{"formula": "TiNiSi2 (titanium nickel silicide)", "sg": "P4/mmm", "case": "+3% (001) biaxial strain, out-of-plane dimension fixed", "xc": "PET-OMat-S (machine-learned potential)", "remark": "without LO-TO splitting", "highest zone-center phonon frequency [cm⁻¹]": 364}
{"formula": "Sn3Si5Ge8", "sg": "Cm", "case": "Cm order with 50% unlike pairs", "xc": "GFN1-xTB (tight binding)", "remark": "without LO-TO splitting", "highest zone-center phonon frequency [cm⁻¹]": 358}
{"formula": "Sn3Ge3Si2", "sg": "P3m1", "xc": "PET-OMAD-S (machine-learned potential)", "remark": "without LO-TO splitting", "highest zone-center phonon frequency [cm⁻¹]": 364}
{"formula": "L12 TaRh3", "sg": "Pm-3m", "xc": "PET-OMat-S (machine-learned potential)", "remark": "without LO-TO splitting", "highest zone-center phonon frequency [cm⁻¹]": 219}
{"formula": "ordered Cs0.5Rb0.5Cl", "sg": "P-3m1", "case": "biaxially strained by +2% in the (0001) plane", "xc": "PBEsol", "remark": "without LO-TO splitting", "highest zone-center phonon frequency [cm⁻¹]": 138}
{"formula": "GeMoCSn", "sg": "P3m1", "xc": "SevenNet-l3i5 (machine-learned potential)", "remark": "without LO-TO splitting", "highest zone-center phonon frequency [cm⁻¹]": 517}
{"formula": "NbSi2C3", "sg": "P3m1", "xc": "MACE-MPA-0 (machine-learned potential)", "remark": "without LO-TO splitting", "highest zone-center phonon frequency [cm⁻¹]": 784}
{"formula": "PbTi2SnO6", "sg": "P4mm", "xc": "PBEsol", "remark": "without LO-TO splitting", "highest zone-center phonon frequency [cm⁻¹]": 753}
{"formula": "NiSi2 (nickel silicide)", "sg": "Fm-3m", "case": "at 1.5 gigapascals", "xc": "PBE", "remark": "without LO-TO splitting", "highest zone-center phonon frequency [cm⁻¹]": 318}
{"formula": "ordered K0.5Li0.5TaO3", "sg": "R3", "case": "biaxially strained by -1.5% in the (0001) plane", "xc": "PBEsol", "remark": "without LO-TO splitting", "highest zone-center phonon frequency [cm⁻¹]": 941}
{"formula": "ordered InP0.2As0.8", "sg": "R3m", "xc": "GFN1-xTB (tight binding)", "remark": "without LO-TO splitting", "highest zone-center phonon frequency [cm⁻¹]": 337}
{"formula": "Fe-Co compound Fe7Co", "sg": "P2/m", "xc": "MACE-MPA-0 (machine-learned potential)", "remark": "without LO-TO splitting", "highest zone-center phonon frequency [cm⁻¹]": 272}
{"formula": "GeSe", "case": "two-dimensional structure, isotropic in-plane strain of +1%", "xc": "PBEsol", "remark": "without LO-TO splitting", "highest zone-center phonon frequency [cm⁻¹]": 241}
{"formula": "HfSnSi2O8", "sg": "Immm", "xc": "MACE-MPA-0 (machine-learned potential)", "remark": "without LO-TO splitting", "highest zone-center phonon frequency [cm⁻¹]": 845}
{"formula": "Ca-Cd-Sn compound CaCdSn2", "sg": "P4/mmm", "xc": "PET-OMat-S (machine-learned potential)", "remark": "without LO-TO splitting", "highest zone-center phonon frequency [cm⁻¹]": 186}
{"formula": "GaSb (gallium antimonide)", "xc": "PBE", "remark": "without LO-TO splitting", "highest zone-center phonon frequency [cm⁻¹]": 210, "experiment": "highest zone-centre phonon = 226 cm⁻¹ (by Raman scattering, on a bulk sample)"}